[DFT-HSE06] Be2(BO3)Cl (R-3c): computed band-gap energy = 7.41 eV
[DFT-HSE06] Li3NbO4 (Pmn21): computed band-gap energy = 6.94 eV
[rev-vdW-DF2] (SO2)(Cl2) (P2/c): computed band-gap energy = 2.32 eV
[DFT-HSE06] Li2SiP2 (I-42d): computed band-gap energy = 2.27 eV
[r2SCAN+rVV10] K2GeAs2 (Ibam): computed band-gap energy = 1.09 eV
[DFT-HSE06] ThNCl (P4/nmm): computed band-gap energy = 3.62 eV; vs expt.: band gap = 3.79 eV (UV-vis diffuse reflectance)
[DFT-HSE06] POF2 (P21): computed band-gap energy = 6.98 eV
[DFT-PBE] CsUO2(PO4) (P4/nmm): computed band-gap energy = 2.51 eV
[DFT-HSE06] AlBAs2 (I-42d): computed band-gap energy = 1.43 eV
[an optimally tuned hybrid with spin-orbit coupling] CsNbMoO6 (Ima2): computed band-gap energy = 4.42 eV
[DFT-HSE06] BaFe2O2S2 (C2/m): computed band-gap energy = 3.01 eV
[DD-r2SCANH with spin-orbit coupling] KLuF4 (P21/m): computed band-gap energy = 12.51 eV
[GW (G₀W₀@HSE06)] Rb7Br9 (P2/m), start: HSE06: computed band-gap energy = 5.31 eV
[DFT-r2SCAN] CaAlAcO4 (I4mm): computed band-gap energy = 3.49 eV
[r2SCAN+rVV10] (NH4)2B4O7·H2O (Fdd2): computed band-gap energy = 5.14 eV
[DFT-HSE06] Cs3Ge2Cl9 (P3m1): computed band-gap energy = 2.32 eV